## ZnLi3Ir8Ge4 (No. 139)
MACE-MPA-0 (machine-learned potential) results
volume: 13.4 Å³ per atom

## Bi2CuAuBa2 (No. 187), under 6 GPa pressure
PBEsol+D3 results
volume: 26.7 Å³ per atom

## Cu7Rh (No. 187), under 5 GPa pressure
GGA-PBEsol results
volume: 12.6 Å³ per atom

## Ni7Mg (Fm-3m), -1% biaxial strain in the (001) plane
PET-OMat-S (machine-learned potential) results
volume: 11.2 Å³ per atom

## CoZrHf2 (No. 36), -1.6% [100] uniaxial strain
HSE06 results
volume: 19.4 Å³ per atom

## SrZrO3 (strontium zirconium oxide) (No. 167)
HSE06 results
volume: 13.9 Å³ per atom
measured: SrZrO3 (Pnma): volume = 13.79 Å³/atom (diffraction)

## In3Ni2Zr (No. 191)
PET-OMat-S (machine-learned potential) results
volume: 18.8 Å³ per atom

## Cu8Ag (No. 162), +1% [1-100] uniaxial strain
GFN1-xTB (tight binding) results
volume: 14.5 Å³ per atom

## Mo5Ni (C2/m)
MACE-MPA-0 (machine-learned potential) results
volume: 15.1 Å³ per atom

## Zn3Cd2Te5 (No. 119)
PET-OMat-S (machine-learned potential) results
volume: 32.1 Å³ per atom

## VSiC2 (No. 156), -1% [11-20] uniaxial strain
GGA-PBEsol results
volume: 10.7 Å³ per atom

## NiPtHf2Si4 (No. 6), +0.75% (001) biaxial strain
AM05 results
volume: 14.6 Å³ per atom

## Fe3VTa2 (No. 166), magnetic configuration: parallel
r²SCAN results
remark: doubtful
volume: 13.8 Å³ per atom

## Mo2NbO6 (No. 136)
r²SCAN results
volume: 11.4 Å³ per atom

## V3Cr (No. 129)
GGA-PBEsol results
volume: 12.4 Å³ per atom

## Ga2Al2BaO7 (No. 176), under 4.5 GPa pressure
HSE06 results
volume: 11.9 Å³ per atom